{"formula": "Mg2PdIn", "sg": "F-43m, cubic", "xc": "DFT-LDA", "net spin moment [μ_B/atom]": 0.00}
{"formula": "LiCuHfS3", "sg": "Cmc2_1, orthorhombic", "xc": "r²SCAN", "remark": "or more", "hole effective mass in the heaviest direction [m_e]": 50}
{"formula": "SrH", "sg": "P4/nmm", "xc": "r²SCAN", "minimum over directions of the r2SCAN phonon-limited resistivity ρ at 300 K [micro-ohm cm]": 9.79, "maximum-to-minimum directional resistivity ratio from the r²SCAN functional": 3.09, "r2SCAN electron-phonon resistivity at 77 K in the Ziman approximation [micro-ohm cm]": 2.26, "temperature coefficient of the phonon-limited resistivity at 300 K in r2SCAN [% per K]": 0.435, "electron transport lifetime τtr at 300 K (Drude model, r2SCAN) [fs]": 38.0, "Drude plasma frequency calculated with r2SCAN [eV]": 3.19}
{"formula": "KTl2F3", "sg": "I4/mmm, tetragonal", "xc": "r²SCAN+rVV10", "net spin moment [μ_B/atom]": 0.00}
{"formula": "ZnWN2", "sg": "P6_3mc, hexagonal", "xc": "HSE", "heat of formation [eV per atom]": -0.32}
{"formula": "GdF3", "sg": "P6_3/m, hexagonal", "xc": "r²SCAN", "calculated smallest valence-to-conduction band separation at the same k-point [eV]": 6.67, "measured": "GdF3 (Pnma): band gap 11.0 eV (film)"}
{"formula": "Ca2Si2I", "sg": "R-3m, rhombohedral", "xc": "r²SCAN+rVV10, from the optical spectrum", "ωp,intra [eV]": 4.18}
{"formula": "monoclinic NaSbS2", "sg": "C2/c", "xc": "r²SCAN", "heat of formation [eV per atom]": -0.81}
{"formula": "perovskite CaHfS3", "xc": "r²SCAN", "calculated Kane energy at the minimum direct band gap [eV]": 0.54}
{"formula": "TlInBi", "sg": "Imm2, orthorhombic", "xc": "r²SCAN", "net spin moment [μ_B/atom]": 0.00}
{"formula": "Mo2ReP3", "sg": "P-62m, hexagonal", "xc": "r²SCAN", "D_calc [g/cm³]": 9.14, "formation energy with respect to competing phases [meV per atom]": 49, "cohesive energy [eV per atom]": 5.38, "DOS at the Fermi level [per eV per atom]": 0.29}
{"formula": "zinc blende ZnS", "xc": "HSE", "atomic volume [Å³/atom]": 20.0, "measured": "volume 19.78 Å³/atom (diffraction)"}
{"formula": "CsBa2SnS4Cl", "sg": "P2_1/c, monoclinic", "xc": "HSE", "calculated band-gap energy [eV]": 3.77, "measured": "CsBa2SnS4Cl (α, monoclinic): band gap 2.6 eV"}
{"formula": "Mn2RhH", "sg": "I-4m2, tetragonal", "xc": "r²SCAN", "D_calc [g/cm³]": 7.74, "cohesive energy [eV per atom]": 3.78, "DOS at the Fermi level [per eV per atom]": 0.28}
{"formula": "Sc2PtGa3", "sg": "P3m1, trigonal", "xc": "r²SCAN", "D_calc [g/cm³]": 7.62, "formation energy with respect to competing phases [meV per atom]": 61, "cohesive energy [eV per atom]": 4.59, "DOS at the Fermi level [per eV per atom]": 0.54}
{"formula": "rhombohedral SrUO4", "xc": "Slack's formula on r²SCAN's elastic constants", "lattice thermal conductivity at 300 K from the Slack model [W/(m K)]": 5.8}
{"formula": "Cd2B5O9I·H2O", "sg": "P1, triclinic", "case": "gap: HSE06, wavelength: 532, thickness: 500", "xc": "an independent-particle absorption spectrum (PBEsol, shifted to HSE06's gap)", "calculated absorption onset relative to the band gap [eV]": 0.17, "variation of the optical absorption onset with polarisation [eV]": 0.36, "absorption coefficient at 532 nm [per μm]": 0.00, "maximum theoretical power conversion efficiency (PCE) of a solar absorber layer 500 nm thick [%]": 0.0, "refractive index at a wavelength of 532 nm": 1.91, "Δn at 532 nm": 0.056}
{"formula": "AgMoO2(AsO4)", "sg": "Pnma, orthorhombic", "xc": "r²SCAN", "heat of formation [eV per atom]": -1.46}
{"formula": "IO2F", "sg": "P2_12_12_1, orthorhombic", "xc": "r²SCAN+D4", "heat of formation [eV per atom]": -0.72}
{"formula": "BaPb3S4", "sg": "Pm-3m, cubic", "xc": "r²SCAN+rVV10", "atomic volume [Å³/atom]": 27.9}
{"formula": "defect chalcopyrite CdGa2S4", "sg": "I-4", "xc": "r²SCAN+rVV10", "total (electronic + ionic) dielectric constant": 8.7, "measured": "static permittivity 12.3 (in the basal plane, 300 K)"}
{"formula": "LiAuF4", "sg": "I4/mcm, tetragonal", "xc": "HSE", "calculated smallest valence-to-conduction band separation at the same k-point [eV]": 3.95}
{"formula": "Cs2Hf(BO3)2", "sg": "R-3m", "xc": "r²SCAN, of the electrons alone, at long wavelengths", "refractive index anisotropy (Δn)": 0.140, "index of refraction": 1.772}
{"formula": "LiGdCl4", "sg": "I4_1/a, tetragonal", "xc": "time-dependent LDA", "energy loss at the strongest EEL peak by time-dependent density functional theory [eV]": 21.0}
{"formula": "SnS2", "sg": "R-3m, rhombohedral", "xc": "r²SCAN+rVV10", "D_calc [g/cm³]": 4.34, "formation energy with respect to competing phases [meV per atom]": -84, "cohesive energy [eV per atom]": 3.73, "measured": "SnS2 (P-3m1): density 4.5 g/cm³ (288 to 298 K), cohesive energy 3.49 eV per atom (heats of formation)"}
{"formula": "rhombohedral YOF", "sg": "R-3m", "xc": "r²SCAN", "heat of formation [eV per atom]": -4.21, "measured": "formation enthalpy -1235 kJ/mol (powder, 298 K, oxide melt drop solution calorimetry)"}
{"formula": "NaGaTi2O2", "sg": "P-6m2", "xc": "r²SCAN", "heat of formation [eV per atom]": -1.93}
{"formula": "Ca3AsCl3", "sg": "Pm-3m, cubic", "xc": "r²SCAN+rVV10", "D_calc [g/cm³]": 2.68, "formation energy with respect to competing phases [meV per atom]": -26, "cohesive energy [eV per atom]": 4.31}
{"formula": "IrPS", "sg": "P213", "xc": "a calculation of effective masses (r²SCAN on HSE06's structure, without spin-orbit coupling)", "splitting between the spin-up and spin-down valence band maxima [eV]": 0.00}
{"formula": "BaCu5AgP2", "sg": "P4/mmm, tetragonal", "xc": "r²SCAN+rVV10", "hyperbolic bandwidth [eV]": 0.00, "C* value in CIELAB colour space": 9, "lightness index L*": 74, "a* (redness/greenness)": -3, "b*": 8, "lowest plasma energy ħω_p over all polarisations [eV]": 3.75}
{"formula": "TlC2O2", "sg": "C2/m, monoclinic", "xc": "r²SCAN+rVV10", "remark": "without LO-TO splitting", "highest phonon wavenumber at q = 0 (without LO–TO splitting) [cm^-1]": 1792}
{"formula": "Au5Cd8O2", "sg": "I4/mmm, tetragonal", "xc": "r²SCAN", "heat of formation [eV per atom]": -0.43}